Calculated properties

formula  space group  system  lab value  functional  calculated direct gap Eg,dir [eV]
InF3  Pm-3m  -2.4% biaxial strain in the (001) plane  unstrained InF3 (R-3c): band gap = 8.2 eV  GW (G0W0 from PBE)  8.475
GeSb2Se2Te2  -  2D slab, strained +2.4% along both in-plane axes  -  HSEsol  0.729
SnS  Pnma  -1% uniaxial strain along [001]  unstrained SnS (orthorhombic layered Pmcn, Pnma): smallest direct gap = 1.29 eV (300 K, polarised photoluminescence)  HSE06@PBE  1.238
cesium auride (CsAu)  Pm-3m  at the lattice parameters of RbAu  -  PBEsol  1.005